Computed values

## GeHf5N8 (I-4)
GGA-PBE results
calculated energy gap: 1.81 eV

## TiNiSi2 (P4/mmm), under biaxial strain of -1.5% in the (001) plane
r²SCAN results
DOS within ~0.2 eV of EF: 0.471 states/eV per atom
strain energy: 5.671 meV/atom
average of the two in-plane principal stresses (tension taken as positive): -5.028 GPa

## SrAl2HfO6 (Imm2), -3% strain applied along the [100] axis
GGA-PBE results
volume: 10.5 Å^3/atom

## Al3Ga3N4As2 (P3m1), +2.4% biaxial strain in the (0001) plane
GGA-PBEsol results
strain perpendicular to the (0001) plane: -1.585 %

## alpha-PbO2-type tin dioxide (Pbcn), -2.25% strain applied along the [100] axis
rigid-ion Morse (force field) results
volume: 11.8 Å^3/atom
expt.: unstrained SnO2 (P42/mnm): volume 11.91 Å³/atom (diffraction)

## ordered Zr0.25Ti0.75O2 (Cm), under biaxial strain of +1.6% in the (100) plane
r²SCAN+D3(BJ)-ATM results
electron effective mass: 2.37 mₑ

## Bi3InS3Se3 (R3m), under biaxial strain of -2% in the (001) plane
PBE+D3(BJ) results
volume: 25.5 Å^3/atom

## dinickel silicide (Ni2Si) (Pnma), under biaxial strain of +1.5% in the (001) plane
PET-MAD-S 1.6 (machine-learned potential) results
strain energy: 4.290 meV/atom
average of the two in-plane principal stresses (tension taken as positive): 4.210 GPa

## copper(II) chromate (CuCrO4), freestanding sheet
RPBE results
remark: doubtful: it includes the strain energy of another functional's geometry
formation enthalpy: -0.95 eV atom⁻¹

## Mn2AuIn (P4/mmm)
GGA-PBE results
DOS within ~0.4 eV of EF: 0.589 states/eV per atom
maximum atom-resolved spin moment: 3.665 μ_B

## Y2ScInN4 (P2/m), under biaxial strain of -1.5% in the (010) plane
GGA-PBEsol results
remark: without LO-TO splitting
ω_max(Γ): 587 cm-1

## ordered CrSe0.5Te0.5 (Amm2)
GGA-PBEsol results
volume: 19.3 Å^3/atom